DFT results

MACE-MPA-0 (machine-learned potential) gives trigonal SnGe4Si in P3m1, trigonal a wavenumber of the lowest-lying optical phonon at the Brillouin zone centre (negative if imaginary) of 35.78 cm-1. In experiments on unstrained Sr2TiO4 (I4/mmm), the electronic permittivity is 4.5 (powder, infrared reflectivity fit). PBE predicts that Ruddlesden-Popper strontium orthotitanate (+1% biaxial strain in the (110) plane) has a wavenumber of the lowest-lying optical phonon at the Brillouin zone centre (negative if imaginary) of 79.36 cm-1, a direction-averaged optical dielectric constant of 5.004 and a static refractive index n(0) averaged over directions of 2.237. EAM (force field) predicts that orthorhombic Ni3Co3Fe2 in Pmc21, orthorhombic has a wavenumber of the lowest-lying optical phonon at the Brillouin zone centre (negative if imaginary) of 56.72 cm-1. PET-OMat-S (machine-learned potential) gives tetragonal In4ThC4 in I4/m, tetragonal a wavenumber of the lowest-lying optical phonon at the Brillouin zone centre (negative if imaginary) of -68.95 cm-1. LDA gives rhombohedral arsenic(III) iodide in R-3, rhombohedral a wavenumber of the lowest-lying optical phonon at the Brillouin zone centre (negative if imaginary) of 44.38 cm-1. PET-OMAD-S (machine-learned potential) gives InAuAl2P4 in Pmm2 a wavenumber of the lowest-lying optical phonon at the Brillouin zone centre (negative if imaginary) of 47.14 cm-1. MACE-MPA-0 (machine-learned potential) predicts that tetragonal RuPdEuAs2 in P4/nmm, tetragonal has a wavenumber of the lowest-lying optical phonon at the Brillouin zone centre (negative if imaginary) of 55.35 cm-1. PBE predicts that trigonal mercuric selenide in P3221, trigonal has a wavenumber of the lowest-lying optical phonon at the Brillouin zone centre (negative if imaginary) of 27.52 cm-1. LDA predicts that trigonal GeSi3 in P3m1, trigonal has a wavenumber of the lowest-lying optical phonon at the Brillouin zone centre (negative if imaginary) of 87.17 cm-1. PBE gives cubic yttrium platinum bismuthide in F-43m, cubic (+1% uniaxial strain along [111]) a wavenumber of the lowest-lying optical phonon at the Brillouin zone centre (negative if imaginary) of 104.6 cm-1. MACE-MPA-0 (machine-learned potential) predicts that tetragonal NbCs3O8 in I-42m, tetragonal has a wavenumber of the lowest-lying optical phonon at the Brillouin zone centre (negative if imaginary) of 49.47 cm-1. Stillinger-Weber (force field) gives CdZnHg2Te4 in P-42m a wavenumber of the lowest-lying optical phonon at the Brillouin zone centre (negative if imaginary) of 56.28 cm-1. MACE-MPA-0+D3(BJ) (machine-learned potential) predicts that orthorhombic Ti2SnBa3O9 in Cmmm, orthorhombic has a wavenumber of the lowest-lying optical phonon at the Brillouin zone centre (negative if imaginary) of -238.2 cm-1. LDA gives γ-molybdenum monocarbide (-1% uniaxial strain along [0001]) a wavenumber of the lowest-lying optical phonon at the Brillouin zone centre (negative if imaginary) of 580.3 cm-1. PBEsol gives SiSn in Pmma (remark: doubtful) a wavenumber of the lowest-lying optical phonon at the Brillouin zone centre (negative if imaginary) of 45.02 cm-1. SevenNet-l3i5 (machine-learned potential) gives IrCu in R-3m a wavenumber of the lowest-lying optical phonon at the Brillouin zone centre (negative if imaginary) of 79.88 cm-1.